{"formula": "orthorhombic Hg1 S3 Se2 Zn4", "sg": "#44", "xc": "DFT (r2SCAN)", "volume [Å³ per atom]": 22}
{"formula": "tetragonal Ge2 V2 W1", "sg": "#127", "xc": "DFT-PBEsol", "volume [Å³ per atom]": 14}
{"formula": "rhombohedral C4 Cr4 N1 W1", "sg": "#166", "xc": "DFT (r2SCAN)", "volume [Å³ per atom]": 9}
{"formula": "monoclinic C2H8IN", "sg": "#12", "case": "at 3 GPa", "xc": "HSE06+D3(BJ)", "volume [Å³ per atom]": 9}
{"formula": "Zn8Se3Te5", "sg": "P3m1", "xc": "SevenNet-0 (machine-learned potential)", "volume [Å³ per atom]": 27}
{"formula": "tetragonal Ni2 V1 Zn3", "sg": "#123", "xc": "r2SCAN+rVV10", "volume [Å³ per atom]": 12}
{"formula": "Na3BrI2", "sg": "Cc", "case": "P1 order with 56% unlike pairs", "xc": "DFT-PBEsol", "volume [Å³ per atom]": 40}
{"formula": "MoCuAl2", "sg": "P4/mmm", "xc": "DFT (r2SCAN)", "volume [Å³ per atom]": 14}
{"formula": "trigonal Ba1 Fe4 O8 Sr1", "sg": "#162", "xc": "PET-OMat-S (machine-learned potential)", "remark": "not the ground state", "volume [Å³ per atom]": 16, "measured": "volume = 14.88 Å³/atom (diffraction)"}
{"formula": "Ga3BAs4", "sg": "P3m1", "xc": "MACE-MPA-0 (machine-learned potential)", "volume [Å³ per atom]": 21}
{"formula": "orthorhombic Ag4 Pt3", "sg": "#44", "xc": "PET-OMat-S (machine-learned potential)", "volume [Å³ per atom]": 17}
{"formula": "Al6MoO12", "sg": "R-3", "xc": "PBEsol0", "volume [Å³ per atom]": 9}
{"formula": "tetragonal Ac1 In1 O1 Se2", "sg": "#129", "xc": "hybrid DFT (HSE06)", "volume [Å³ per atom]": 24}
{"formula": "orthorhombic Ru1 Te5", "sg": "#65", "xc": "DFT (r2SCAN)", "volume [Å³ per atom]": 29}
{"formula": "rhombohedral Ag3 As1 O4", "sg": "#161", "xc": "hybrid DFT (HSE06)", "remark": "doubtful", "volume [Å³ per atom]": 15, "measured": "Ag3 As1 O4 (P-43n): volume = 14.31 Å³/atom (diffraction)"}
{"formula": "monoclinic Pb3 Se2 Sn2 Te3", "sg": "#12", "xc": "DFT (r2SCAN)", "volume [Å³ per atom]": 32}
{"formula": "AgPtAu6", "sg": "I4/mmm", "case": "+0.75% biaxial strain in the (110) plane", "xc": "EAM (force field)", "volume [Å³ per atom]": 17}
{"formula": "orthorhombic Cr3 Mn2 Ru1 V2", "sg": "#47", "xc": "rMS-RPBEl", "remark": "doubtful", "volume [Å³ per atom]": 13}
{"formula": "Sr4Pd2Au", "sg": "R-3m", "case": "R-3m order with 50% unlike pairs", "xc": "PET-OMat-S (machine-learned potential)", "volume [Å³ per atom]": 31}
{"formula": "TiSHCl", "sg": "R3m", "xc": "SevenNet-l3i5+D3(BJ) (machine-learned potential)", "volume [Å³ per atom]": 14}
{"formula": "Ag2GeSiTe4", "sg": "Aem2", "xc": "DFT-PBEsol", "volume [Å³ per atom]": 31}
{"formula": "orthorhombic Mg1 N1 Ta3", "sg": "#63", "xc": "DFT-PBEsol", "volume [Å³ per atom]": 15}
{"formula": "trigonal Ba2 O9 Sc1 Sr1 Ti2", "sg": "#164", "xc": "DFT-PBEsol", "volume [Å³ per atom]": 13}
{"formula": "tetragonal Ag3 Hf1 Na1 S4", "sg": "#111", "xc": "DFT (r2SCAN)", "volume [Å³ per atom]": 25}